First-principles data

Task: estimate the r2SCAN result for ErCdGa (P-62m).
Answer: density 9.06 g/cm³, energy above competing phases -37 meV/atom and states at Fermi level 0.12 per eV per atom

Q: What does PBE give for ordered Ba₀.₅Sr₀.₅O (P6₃/mmc)?
A: The theoretical least direct gap is 3.02 eV.

Q: What does HSE06 give for cubic Rb2GeF6 (Fm-3m)?
A: The theoretical least direct gap is 8.87 eV.

Task: estimate the r2SCAN+rVV10 result for NaSbSe₂ (R3̄m).
Answer: volume 25.4 Å³/atom

Task: estimate the r2SCAN+rVV10 result for NHCl (P2).
Answer: formation energy -0.10 eV/atom

Task: estimate the PBE result for double perovskite Ba₂MnMoO₆.
Answer: volume 13.9 Å³/atom
In experiments on it, the volume is 13.69 Å³/atom (diffraction).

Task: estimate the r2SCAN result for Pr₃Ta₂N₆ (I4/mmm).
Answer: formation energy -1.57 eV/atom

Task: estimate the HSE06 result for CdI2-type germanium(II) iodide (P3̄m1).
Answer: theoretical least direct gap 2.67 eV
When it is measured, the band gap is 2.59 eV (optical measurement).

Q: What does r2SCAN give for LuCuSi (P6₃mc)?
A: The density is 8.63 g/cm³, the energy above competing phases is -49 meV/atom, the cohesive energy is 4.99 eV/atom and the states at Fermi level is 0.17 per eV per atom.

Task: estimate the r2SCAN result for Ba₂Al₅Si₃ (P4mm) (nonmagnetic calculation).
Answer: volume 22.7 Å³/atom

Q: What does r2SCAN give for Sc₂RhIn₈ (P4/mmm)?
A: The bulk modulus is 75 GPa.

Q: What does r2SCAN give for TlI₃Cl₆ (R3̄)?
A: The volume is 40.2 Å³/atom.